Calculated properties

Compound	Space group	Case	Theory	Result	experimental value
V$_{6}$Ni$_{11}$B$_{4}$C	No. 12	-	GGA-PBE	lattice constant a 10.63 Å; lattice constant b 7.521 Å; lattice constant c 6.515 Å; β of the conventional cell 119.7 °	-
MnTi2O4	Fd-3m	-	r²SCAN	density of states within about 0.4 eV of the Fermi level 0.458 states/eV per atom; spin polarisation near the Fermi level -81.89 %; largest spin moment on one atom 4.331 μB	-
SbSe3	P4/mmm	+3.6% shear strain between [001] and [100]	GGA-PBEsol	mean distance to the nearest neighbour 2.811 Å; shortest distance from Se to its first shell of neighbours 2.794 Å; longest distance from Se to its first shell of neighbours 2.888 Å	-
Fe2PtPd2Ni3	Pmm2	-	EAM (force field)	shear modulus (Hill average) 52.60 GPa; Young's modulus (Hill average) 142.6 GPa; Poisson's ratio (Hill average) 0.356; longitudinal speed of sound in a polycrystal 4.507 km/s; transverse speed of sound in a polycrystal 2.133 km/s; elastic Debye temperature 308.0 K	-
BP	-	2D slab	r²SCAN	ionization potential 5.3 eV	-
Ba2SrTi3O9	Cmmm	+2.4% uniaxial strain along [100]	r²SCAN	lattice constant a 5.753 Å; lattice constant b 16.77 Å; lattice constant c 3.942 Å; density 5.672 g/cm³; mean distance to the nearest neighbour 2.145 Å; shortest distance from Ba to its first shell of neighbours 2.803 Å	-
Hf$_{3}$Nb$_{2}$Mo$_{3}$N$_{8}$	No. 6	-	GGA-PBEsol	lattice constant a 5.055 Å; lattice constant b 2.944 Å; lattice constant c 11.48 Å; density 10.89 g/cm³; mean distance to the nearest neighbour 2.199 Å; β of the conventional cell 90.02 °	-
beta-SiC	-	+1.5% isotropic strain within the (110) plane	r²SCAN	volume 11 Å³/atom	unstrained SiC (F-43m): volume = 10.35 Å³/atom (diffraction)